First-principles data

AM05 gives As(Ga)⁰ (site 1 of 3) in GaAlAs₂ (No. 156) (cell size N_atoms = 48) (remark: doubtful) a total magnetization of the cell of 0.178 Bohr magnetons and a maximum spin magnetic moment on a single atom of 0.023 Bohr magnetons. DFT-PBEsol gives a (100) slab of orthorhombic WP (slab thickness = 5.7 Å) a near-Fermi-level density of states (DOS, window half-width ≈ 0.2 eV) of 0.534 states/eV per atom. HSE03 predicts that a nanosheet of CdI2-type NiO₂ (layer number N = 1) has a CBM depth below vacuum of 6.89 eV. DFT-r2SCAN predicts that HfZrBr₄Cl₄ (No. 3) (remark: doubtful: it includes the strain energy of another functional's geometry) has a mixing enthalpy with respect to P2 HfZrCl₈ and P2 HfZrBr₈ of 0.103 meV per atom. DFT-PBE predicts that a (0001) slab of SiSn (No. 187) (hydrogen-terminated film, 14.1 Å thick) has an ionisation energy of 4.43 eV. DFT-r2SCAN gives a sheet of FeGa2S4 (P-3m1) (2 layers) a magnetic moment per atom of 0.57 Bohr magnetons per atom. DFT-PBE predicts that a film with its surfaces parallel to the (110) planes of RuAl (~8 Å thick) has a near-Fermi-level density of states (DOS, window half-width ≈ 0.2 eV) of 0.876 states/eV per atom. PBE+D3 predicts that a (10-10) slab of wurtzite AlP (slab thickness = 16.7 Å) has an ionisation energy of 5.68 eV. PET-OMAD-S (machine-learned potential) gives Os₂P₂NCl (No. 7) a bulk modulus B of 199 GPa. DFT (LDA) gives a (111) slab of vacancy-ordered double perovskite Cs₂SnI₆ (slab thickness = 7.0 Å) an ionisation energy of 5.98 eV. As measured, Cs2SnI6 (Fm-3m) has an ionisation energy of 5.94 eV (powder, 300 K, UPS). PBE+D3(BJ) predicts that a (001) slab of rock-salt InAs (slab thickness = 8.6 Å) has a vacuum work function of 4.70 eV. Experimentally, InAs (phase not stated) has a work function of 4.5 eV (2e+17 carriers per cm³, 4 K, electron field emission). DFT-r2SCAN predicts that In2AlGaSb3As (P1) has a calculated maximum bandgap in the neighbourhood of the Fermi energy of 0.386 eV and a calculated HOMO-LUMO gap of 0.386 eV. MACE-MPA-0 (machine-learned potential) predicts that Nb3Mo4 (C2/m) has a ΔE_f of -0.10 eV per atom. r²SCAN+rVV10 gives Nb(Re) in cubic ReO₃ (1 of 8 replaced) (remark: doubtful) a near-Fermi-level density of states (DOS, window half-width ≈ 0.4 eV) of 0.244 states/eV per atom. DFT-PBEsol gives CsRbNaScF₆ (No. 216) a crystal density of 4.043 g/cm³, an average distance from each atom to its closest neighbor of 2.261 Å, a cell length a of 8.696 Å, an average distance d_avg from Rb to the 12 nearest atoms of 3.079 Å and an average distance d_avg from Cs to the 12 nearest atoms of 3.079 Å. DFT-PBEsol gives LaRuSi₃ (No. 107) a near-Fermi-level density of states (DOS, window half-width ≈ 0.2 eV) of 0.378 states/eV per atom.